Simulation summary

According to AM05, TiWAs2 [Imm2, No. 44] ((010) in-plane biaxial strain of +1%, no out-of-plane cell relaxation) has a theoretical electronic band gap of 0.00 eV.

At the HSE06@PBE level, HgZrTa2O8 [Cm, No. 8] shows a theoretical Eg^dir of 3.277 eV.

At the GGA-PBE level, an isolated sheet of SnI2 (remark: without LO-TO splitting) shows a maximum zone-center phonon frequency (no LO-TO splitting) of 149 1/cm.

At the GGA-PBEsol level, C15 KBi2 ((001)-plane biaxial strain: +2.4%) (remark: doubtful: the k-mesh, or the interpolation on it, may be too coarse) shows an energy relative to the unstrained structure of 1.180 meV atom⁻¹ and a mean in-plane stress (negative in compression) of 0.544 GPa.

According to HSE06, cubic perovskite PbTiO3 (initialized in Pm-3m symmetry) has a theoretical electronic band gap of 2.76 eV.

At the PBE+D3(BJ) level, Cs2ClBr [P4/mmm] (+3.6% biaxial strain in the (001) plane) shows a lowest zone-center optical phonon frequency (negative if imaginary) of 27.58 1/cm.

At the PET-OMat-S (machine-learned potential) level, Pd3Cu3Sb2 [Pmm2, No. 25] shows an atomic volume of 15.8 Å³ per atom.

According to GGA-PBEsol, L10 PtFe ((110)-plane biaxial strain: -3%) (remark: not the ground state) has an atomic volume of 13.0 Å³ per atom. When unstrained PtFe (P4/mmm) is measured, the volume is 13.70 Å³/atom (diffraction).

At the GGA-PBE level, VMnO3 [R32, No. 155] shows a maximum site-projected spin moment of 4.010 μB.

According to LAK, 27R-SiC ((0001)-plane biaxial strain: +1%) has an electron band mass of 0.40 m_0. Experimentally, unstrained SiC (α, wurtzite, P63mc) has an electron mass of 0.6 m_e.

At the HSE06 level, BaSrZr2O6 [P4/mmm, No. 123] shows a theoretical electronic band gap of 4.80 eV.

At the PET-OMAD-S (machine-learned potential) level, SnP [P-6m2] shows an atomic volume of 21.3 Å³ per atom.